DFT results

When NbSi (P213) is calculated with DFT-HSE06, the average DOS within approximately ±0.2 eV of the Fermi level is 0.278 states/eV per atom.

We ran PET-MAD-S 1.6 (machine-learned potential) on VW<sub>2</sub>N<sub>3</sub> (No. 155) and found that its G<sub>VRH</sub> is 149.5 GPa, its modulus of elasticity (Hill average) is 389.6 GPa, its elastic stiffness constant C<sub>11</sub> is 529.9 GPa, its elastic stiffness constant C<sub>12</sub> is 224.2 GPa, its elastic stiffness constant C<sub>13</sub> is 201.8 GPa and its elastic stiffness constant C<sub>33</sub> is 655.0 GPa.

When PtRhCu<sub>2</sub> (No. 65) is calculated with PET-OMat-S (machine-learned potential), the volume is 13.5 Å³/atom.

We ran DFT-PBEsol on Ti<sub>2</sub>Ru<sub>3</sub>In (No. 123) and found that its lowest Γ-point phonon frequency excluding acoustic modes (imaginary reported as negative) is 104.0 cm⁻¹, its ρ<sub>ph</sub>(300 K) in the ab plane is 12.67 μΩ cm, its phonon resistivity ρ<sub>ph</sub> parallel to c at T = 300 K is 16.37 μΩ cm, its λ<sub>e</sub>-ph is 0.251 and its 300 K electron mean free path is 11.66 nm.

We ran DFT-PBEsol on platinum diantimonide (No. 58) and found that its E<sub>f</sub> is -0.47 eV per atom. In the lab, PtSb2 (Pa-3) shows a formation enthalpy of -159.6 kJ/mol (powder, high-temperature direct synthesis calorimetry).

When thallium cobalt trichloride (No. 194) (-0.8% biaxial strain in the (10-10) plane) is calculated with DFT-r2SCAN (remark: doubtful: the cells may be in different spin or electronic states, so their differences needn't come from the stated change; without LO-TO splitting), the top zone-centre optical mode is 289 cm⁻¹.

When NaAuO2 (Cmcm) is calculated with PBEsol+D3(BJ), the computed bandgap energy is 0.73 eV.

When ZrNbO<sub>4</sub>F (No. 17) is calculated with TM, the E<sub>f</sub> is -3.14 eV per atom.